First-principles data

ordered PtGe0.5Si0.5(010) surface (Pmc21, orthorhombic), d_slab = 18.3 Å by PBE => average DOS within approximately ±0.2 eV of the Fermi level 0.412 states/eV per atom
lithium aluminate (LiAlO2) (P41212, tetragonal), (001) slab, d_slab = 9.4 Å by PBEsol => surface energy per unit area 1.7 J/m²
β-FeB (Pnma), (010) surface, 5.9 Å film by PBE => surface energy per unit area 3.1 J/m²
PtMoS3Se (Pm, monoclinic) by LDA => calculated bandgap energy 0.0 eV
W5Mo (Cmmm), (010) surface, 4.5 Å film by PBE => average DOS within approximately ±0.2 eV of the Fermi level 1.028 states/eV per atom
chromium(III) oxychloride (CrOCl) (Pmmn, orthorhombic), nanosheet, 1L nanosheet by r2SCAN+rVV10 => conduction band minimum below the vacuum level 4.8 eV
rock-salt tin selenide(001) surface (Fm-3m, cubic), d_slab = 8.9 Å by HSE06 => valence band maximum below the vacuum level 4.2 eV; vs measured: SnSe (orthorhombic (GeS-type, Pnma)): ionisation energy = 4.92 eV ((100) face, XPS secondary cut-off)
CuPt-ordered Ga0.5Al0.5As(11-20) surface (R3m, rhombohedral), d_slab = 16.0 Å by PBEsol => surface energy per unit area 0.8 J/m²